Calculated properties

## Mg2AsN3 (Cmc2_1)
r2SCAN meta-GGA results
Fröhlich coupling constant α for electrons: 0.746
electron polaron binding energy: 67 meV
polaron effective mass m*p (electron): 0.34 m_e
valence-band Fröhlich constant: 1.73
h⁺ polaron binding energy: 159 meV
polaron-renormalized hole effective mass: 2.3 m_e

## lithium ozonide (Imm2)
r2SCAN meta-GGA results
E_nonpolar − E_polar: 693 meV atom⁻¹

## Rb3AuGe4 (Pmmn)
r2SCAN meta-GGA results
square root of the a-axis mean-square displacement of Rb at 298 K: 0.182 Å
rms vibrational amplitude of Rb in the b direction at 298 K: 0.225 Å
square root of the c-axis mean-square displacement (MSD) of Rb at 298 K: 0.181 Å
square root of the a-axis mean-square displacement of Au at 298 K: 0.156 Å
rms vibrational amplitude of Au in the b direction at 298 K: 0.147 Å
square root of the c-axis mean-square displacement (MSD) of Au at 298 K: 0.109 Å

## CaLa2Se4 (I-42d)
r²SCAN and r²SCAN+rVV10 results
remark: signs depend on the cell's orientation
lattice contribution to the linear electro-optic coefficient r41: -0.29 pm/V
lattice contribution to the linear electro-optic coefficient r63: -0.26 pm/V

## LaZnPO (P4/nmm), at 600 kelvin
r2SCAN meta-GGA results
a-axis lattice thermal conductivity: 4.8 W/(m K)
lattice thermal conductivity along the b axis: 4.8 W/(m K)
κL along c: 1.8 W/(m K)

## Mg3Sb2 (P-3m1)
r²SCAN+rVV10 results
pressure derivative of the highest mode frequency: 5.2 cm-1/GPa
Grueneisen coefficient of the highest-lying vibrational mode: 0.98
minimum Grüneisen coefficient of vibrational modes with wavenumbers of at least 50 cm-1: 0.98
B0: 47 GPa
experiment: bulk modulus 38 GPa (trigonal CaAl2Si2-type, 300 K, equation of state fit to powder XRD)

## tantalum(V) oxide (Cm), p-type carriers
r²SCAN + spin-orbit coupling results
S (600 K, doping 1e+18 cm⁻³): 797 μV/K
S (600 K, doping 1e+19 cm⁻³): 599 μV/K
S (600 K, doping 1e+20 cm⁻³): 402 μV/K
S (600 K, doping 1e+21 cm⁻³): 209 μV/K

## PZT 75/25 (I4mm)
r2SCAN meta-GGA results
remark: has imaginary modes
high-frequency dielectric constant: 5.67
refractive index: 2.38
birefringence: 0.061
electronic zero-frequency reflectivity R(0): 0.167
electronic polarizability: 41.3 Å³ per formula unit
highest infrared-active longitudinal optical mode frequency: 835 cm⁻¹

## NaCl-type lanthanum monobismuthide, n-type conduction
r²SCAN + spin-orbit coupling results
remark: The undoped crystal's own electrons and holes change the coefficient by 10 μV/K or more up to 10²⁰ per cm³ at 300 K, up to 10²¹ at 600 K and up to 10²¹ at 900 K, and the second set's often at heavier doping and lower temperature too. Those values hang on the overlap, and on giving electrons and holes the same relaxation time. r2SCAN can close a real gap. HSE06 gives these bands no gap
maximum power factor divided by relaxation time at 300 K: 2.4 ×10¹⁰ W/(m K² s)
maximum power factor divided by relaxation time at 600 K: 9.4 ×10¹⁰ W/(m K² s)
maximum power factor divided by relaxation time at 900 K: 19 ×10¹⁰ W/(m K² s)

## LiSr3Be3(BO3)3F4 (R3m)
r2SCAN meta-GGA results
remark: signs depend on the cell's orientation
piezoelectric matrix element d15 (strain-charge form): 1.0 pC/N
piezoelectric matrix element d22 (strain-charge form): 7.6 pC/N
piezoelectric matrix element d31 (strain-charge form): 0.5 pC/N
piezoelectric matrix element d33 (strain-charge form): -3.2 pC/N

## barium ditelluride (I4/mcm)
r²SCAN+rVV10 results
formation energy per atom: -1.4 eV/atom

## silver(I) telluride (P2_12_12_1), n-type conduction
r²SCAN + spin-orbit coupling results
remark: The undoped crystal's own electrons and holes change the coefficient by 10 μV/K or more up to 10¹⁹ per cm³ at 300 K, up to 10¹⁹ at 600 K and up to 10²⁰ at 900 K, and the second set's often at heavier doping and lower temperature too. Those values, of which some even have their sign reversed, hang on the overlap, and on giving electrons and holes the same relaxation time. r2SCAN can close a real gap. HSE06 gives these bands no gap
S (900 K, doping 1e+18 cm⁻³): -13 μV/K
S (900 K, doping 1e+19 cm⁻³): -22 μV/K
S (900 K, doping 1e+20 cm⁻³): -74 μV/K

## double perovskite lanthanum magnesium titanate, p-type carriers
r²SCAN + spin-orbit coupling results
S (900 K, doping 1e+18 cm⁻³): 847 μV/K
S (900 K, doping 1e+19 cm⁻³): 649 μV/K
S (900 K, doping 1e+20 cm⁻³): 451 μV/K
S (900 K, doping 1e+21 cm⁻³): 259 μV/K

## K2P2O5F2 (C2/c)
r2SCAN meta-GGA results
highest infrared-active longitudinal optical mode frequency: 1336 cm⁻¹

## Al(OH)3 (P212121)
r2SCAN meta-GGA results
max. EO coefficient rij: 0.31 pm/V
(n³r)_max: 1.40 pm/V
largest n³r divided by the dielectric constant along the field: 0.21 pm/V

## GaMoO3 (C2/c)
r²SCAN+U and HSE06 results
ε(0): 8

## Ag2MgP2S6 (C2/c)
r2SCAN meta-GGA results
high-frequency dielectric constant: 5.54
ε_ion: 3.05
refractive index: 2.35
birefringence: 0.458
electronic zero-frequency reflectivity R(0): 0.163
electronic polarizability: 34.1 Å³ per formula unit

## Nowotny–Juza LiMgAs
r2SCAN meta-GGA results
wavenumber ν̃ of the most intense IR line: 250 cm⁻¹
intensity of the strongest infrared line: 909 km/mol
total infrared intensity: 1017 km/mol
highest infrared-active longitudinal optical mode frequency: 347 cm⁻¹

## Ca2GeSiN4 (I-4), electrons
HSE06 + spin-orbit coupling results
S (300 K, doping 1e+18 cm⁻³): -358 μV/K
S (300 K, doping 1e+19 cm⁻³): -172 μV/K
S (300 K, doping 1e+20 cm⁻³): -47 μV/K
S (300 K, doping 1e+21 cm⁻³): -70 μV/K

## Tl2Pt2O7 pyrochlore
r2SCAN meta-GGA results
high-frequency dielectric constant: 8.63
ε_ion: 7.05
refractive index: 2.94
birefringence: 0.000
electronic zero-frequency reflectivity R(0): 0.242
electronic polarizability: 22.6 Å³ per formula unit

## potassium lanthanum tetraphosphate (P2_1)
r2SCAN meta-GGA results
powder SHG coefficient: 0.25 pm/V
maximum second-order NLO coefficient d for co-polarized fundamental and SH waves: 0.39 pm/V
Miller's rule coefficient Δ: 0.066 pm/V

## SrGd2O4 (Pnma)
r2SCAN meta-GGA results
remark: without LO-TO splitting
highest Γ-point phonon frequency: 601 cm⁻¹

## LaTiNbO6 (C2), inner-shell 3d5/2 electrons of Nb atoms
HSE06 hybrid DFT results
BE relative to the VBM: 202.75 eV

## Cu2InAlS4 (I-4)
r2SCAN meta-GGA results
remark: without LO-TO splitting
highest Γ-point phonon frequency: 425 cm⁻¹

## BT2 (Pnma)
r2SCAN meta-GGA results
vibrational free energy at 50 K: 66 meV atom⁻¹
vibrational free energy at 100 K: 65 meV atom⁻¹
vibrational free energy at 200 K: 55 meV atom⁻¹
vibrational free energy at 298 K: 38 meV atom⁻¹
vibrational free energy at 600 K: -50 meV atom⁻¹
vibrational free energy at 1000 K: -223 meV atom⁻¹

## MgCd3Te4 (Amm2), p-type carriers
HSE06 + spin-orbit coupling results
maximum power factor divided by relaxation time at 300 K: 6.3 ×10¹⁰ W/(m K² s)
maximum power factor divided by relaxation time at 600 K: 18 ×10¹⁰ W/(m K² s)
maximum power factor divided by relaxation time at 900 K: 31 ×10¹⁰ W/(m K² s)

## Zn2SiTe4 (I-42m)
r²SCAN+rVV10 results
highest lattice vibrational frequency: 375 cm⁻¹
frequency of the highest longitudinal optical (LO) mode at the Γ point: 366 cm⁻¹
phonon band center: 147 cm⁻¹
equivalent Debye temperature for the first phonon frequency moment: 282 K
largest phonon DOS gap: 121 cm⁻¹
ZPE: 27.4 meV atom⁻¹

## Cu2CdSiSeS3 (Cm)
r2SCAN meta-GGA results
mean onsite force constant of the copper atoms: 59 N/m
mean onsite force constant of the cadmium atoms: 89 N/m
mean onsite force constant of the silicon atoms: 263 N/m
mean onsite force constant of the selenium atoms: 152 N/m
mean onsite force constant of the sulfur atoms: 163 N/m

## BaZrWO6 (P-31c), at 300 kelvin
r2SCAN meta-GGA results
frequency ω at which the normalized cumulative κL reaches 50%: 49 cm⁻¹
frequency ω at which the normalized cumulative κL reaches 90%: 172 cm⁻¹

## Pb3GeO5 (P2_1), p-type carriers
r²SCAN + spin-orbit coupling results
maximum power factor divided by relaxation time at 300 K: 7.8 ×10¹⁰ W/(m K² s)
maximum power factor divided by relaxation time at 600 K: 16 ×10¹⁰ W/(m K² s)
maximum power factor divided by relaxation time at 900 K: 21 ×10¹⁰ W/(m K² s)

## Nb5Cu4Si4 (I4/m)
r2SCAN meta-GGA results
electron-phonon coupling strength: 0.20
proportion of the total e-ph coupling strength λ carried by the three lowest-lying branches: 9 %
superconducting Tc: 0.00 K
superconducting critical temperature Tc (anisotropic calculation): 0.00 K
phonon-enhanced Sommerfeld coefficient: 9.9 mJ/(K² mol of formula units)
density of states at the Fermi level for both spins: 0.27 per eV per atom

## L12 TaIr3 (Pm-3m)
r2SCAN meta-GGA results
unscreened plasma frequency: 5.4 eV
Fermi velocity vF (rms): 0.78 ×10⁶ m/s
density of states at the Fermi level for both spins: 0.27 per eV per atom
electron-phonon coupling strength: 0.21
transport EPC parameter: 0.20
phonon energy at which the cumulative transport electron-phonon coupling reaches half its total: 19 meV